Simulation summary

orthorhombic ordered Mo$_{0.5}$W$_{0.5}$Ge$_{2}$ (space group Cmmm, No. 65) by PET-OMat-S (machine-learned potential) => atomic volume 15.4 Å3/atom
NbGa (space group Cmcm), -0.5% biaxial strain in the (010) plane by HSEsol => atomic volume 15.9 Å3/atom
hexagonal CoMoN$_{2}$ (space group P6$_{3}$mc, No. 186) by DFT (r2SCAN) => atomic volume 10.3 Å3/atom
MgCu2SiSe4 (space group I-42m) by MACE-MPA-0 (machine-learned potential) => atomic volume 22.6 Å3/atom; vs experimental value: MgCu2SiSe4 (Pmn21): volume 21.98 Å³/atom (293 K, diffraction)